Simulation summary

1. cubic perovskite BaSiO3 (Pm-3m): HSE electron band mass 0.26 m0
2. Ta2Si3C5 (P3m1), -2.25% uniaxial strain along [0001]: r²SCAN mean lateral strain ε_lat 0.483 %
3. NbAs (I4_1md, #109), -2% (110) biaxial strain: r²SCAN lattice constant a 3.437 angstrom, c-axis length 11.55 angstrom, ρ 8.173 g/cm3, nearest-neighbor distance averaged over all atoms 2.574 angstrom, shortest bond length from As to its first coordination sphere 2.574 angstrom, first-shell As bond distance (max.) 2.639 angstrom [experiment: unstrained NbAs (I41md): a = 3.453, c = 11.672 Å; unstrained NbAs (tetragonal, I41md): density = 7.93 g/cm³]
4. InSnSb2 (Cmmm, #65): r²SCAN heat of formation 0.0 eV atom⁻¹
5. SrCuO6I (P312): HSE average volume per atom 14 Å³/atom
6. ScAl4Sb5 (I-4, #82): r²SCAN (remark: doubtful) electron band mass 0.66 m0
7. Rb3AuI2 (Immm, #71): LDA average volume per atom 42 Å³/atom
8. SrYAu2Cu2 (P-3m1, #164): LDA average volume per atom 20 Å³/atom
9. Ru2NiAl3 (P-3m1, #164), +1.5% (0001) biaxial strain: vdW-DF3-opt2 average volume per atom 13 Å³/atom
10. TiCoAl (I4mm, #107), ε_[001] = -1.5%, uniaxial: HISS calculated energy gap 0.0 eV
11. La2Au2Zn4InGa (C222, #21): AM05 heat of formation -0.5 eV atom⁻¹
12. D019 Fe3Ga, +0.8% (10-10) biaxial strain: HSE D(E) averaged from about 0.2 eV below to about 0.2 eV above EF 0.396 states/eV per atom, near-EF spin polarization -29.81 %, maximum spin magnetic moment on a single atom 3.095 μB [experiment: unstrained Fe3Ga (Fm-3m): ordered moment = 1.7 μB (for Fe)]
13. Ca6Sn2O (Fm-3m, #225): SG4 average volume per atom 26 Å³/atom
14. NbWSSe3 (P3m1, #156), +0.8% (0001) biaxial strain: r2SCAN+D3(BJ) lattice strain Δd/d0 of the (0001) planes -0.253 %
15. GaAl3N3P (Amm2, #38): vdW-DF2 (remark: without LO-TO splitting) ω_max(Γ) 564 cm^-1
16. Cd2HgZnSe4 (R3m, #160): PET-MAD-S 1.6 (machine-learned potential) B0 50 GPa